DFT results

## Sn<sub>4</sub>Pt (Ccce)
MS-B86bl results
V/N: 24 Å3/atom
measured: volume = 23.39 Å³/atom (diffraction)